{"formula": "(010) orthorhombic NbAlO4 surface", "sg": "Pnc2", "case": "film thickness 4.6 Å", "xc": "LDA", "electron affinity [eV]": 5.09}
{"formula": "rhombohedral GaS", "sg": "R-3m", "case": "2D sheet, number of layers: 1", "xc": "LDA", "electron affinity [eV]": 3.88}
{"formula": "anhydrite (CaSO4)", "sg": "Cmcm", "case": "(001) surface, 14.0 Å film", "xc": "PBEsol", "electron affinity [eV]": 1.58}
{"formula": "(110) chalcopyrite ZnGeP2 surface", "case": "film thickness 7.8 Å", "xc": "PBE", "electron affinity [eV]": 4.61, "experimental value": "ZnGeP2 (I-42d): electron affinity 3.5 eV"}
{"formula": "rhombohedral GaInSe2", "sg": "R3m", "case": "2D sheet, number of layers: 3", "xc": "PBE+D3(BJ)", "remark": "doubtful", "electron affinity [eV]": 4.91}
{"formula": "beta-Ga2O3", "sg": "C2/m", "case": "(100) surface, 11.9 Å film", "xc": "LDA", "electron affinity [eV]": 5.23, "experimental value": "electron affinity 4 eV (single crystal, (100) face, photoemission spectroscopy)"}
{"formula": "(11-20) rhombohedral Al5P2As3 surface", "sg": "R3m", "case": "film thickness 8.0 Å", "xc": "PBE+D3(BJ)", "electron affinity [eV]": 4.25}
{"formula": "AlGaAs2", "case": "(11-20) surface slab, approx. thickness: 8 Å, orientation: {110} (parent cubic basis)", "xc": "PBE", "electron affinity [eV]": 4.00}
{"formula": "(11-20) rhombohedral Al2NP surface", "sg": "R3m", "case": "film thickness 8.6 Å", "xc": "rSCAN", "electron affinity [eV]": 4.24}
{"formula": "(110) cubic AlSb surface", "case": "film thickness 17.6 Å", "xc": "r2SCAN", "electron affinity [eV]": 4.12, "experimental value": "electron affinity 3.6 eV (single crystal, (110) face, 300 K)"}
{"formula": "alpha-SnO", "case": "2D sheet, number of layers: 3", "xc": "LDA", "electron affinity [eV]": 4.03, "experimental value": "SnO (P4/nmm): electron affinity 3.8 eV (printed film about 4 nm thick, UPS)"}
{"formula": "(110) tetragonal GeSiO4 surface", "sg": "I4_1md", "case": "film thickness 8.6 Å", "xc": "PBE", "electron affinity [eV]": 5.39}
{"formula": "rock-salt AgCl", "sg": "Fm-3m", "case": "(001) surface, 16.3 Å film", "xc": "PBEsol", "electron affinity [eV]": 4.52, "experimental value": "AgCl (Fm-3m): electron affinity 3 eV"}
{"formula": "(100) tetragonal Al4GaP5 surface", "sg": "I-4", "case": "film thickness 4.4 Å", "xc": "HSE06@PBE", "electron affinity [eV]": 4.87}
{"formula": "(110) zinc-blende CdSe surface", "case": "film thickness 10.9 Å", "xc": "HSE06", "electron affinity [eV]": 4.17, "experimental value": "CdSe (hexagonal, P63mc): electron affinity 4.95 eV"}
{"formula": "(10-10) trigonal AgKBr2 surface", "sg": "P-3m1", "case": "film thickness 7.3 Å", "xc": "PBEsol", "electron affinity [eV]": 3.10}
{"formula": "(10-10) 4H-SiC surface", "case": "slab thickness 10.7 Å, H-passivated", "xc": "PBEsol+D3(BJ)", "electron affinity [eV]": 2.33}
{"formula": "(010) monoclinic Al3Ga2NP4 surface", "sg": "Cm", "case": "film thickness 3.7 Å", "xc": "PBEsol", "electron affinity [eV]": 3.61}
{"formula": "(100) α-AlRbF4 surface", "sg": "P4/mbm", "case": "film thickness 5.2 Å", "xc": "PBE", "electron affinity [eV]": 1.64}
{"formula": "WSSe", "case": "neutral S vacancy defect (VS) in a sheet, supercell size: 36 atoms", "xc": "PBE", "remark": "doubtful", "electron affinity [eV]": 3.68}
{"formula": "HfSiC2", "sg": "R3m", "case": "(11-20) surface, 8.2 Å film", "xc": "PBE", "electron affinity [eV]": 3.02}
{"formula": "(010) orthorhombic SnGe2C3 surface", "sg": "Imm2", "case": "slab thickness 20.0 Å, H-passivated", "xc": "PBEsol", "electron affinity [eV]": 2.77}
{"formula": "In6TeSe3S2", "case": "2D sheet", "xc": "HSE06@PBE", "remark": "doubtful", "electron affinity [eV]": 4.08}
{"formula": "Ga2AsSb", "sg": "Pmc21", "case": "(010) surface, 21.9 Å film", "xc": "vdW-DF-cx", "electron affinity [eV]": 4.31}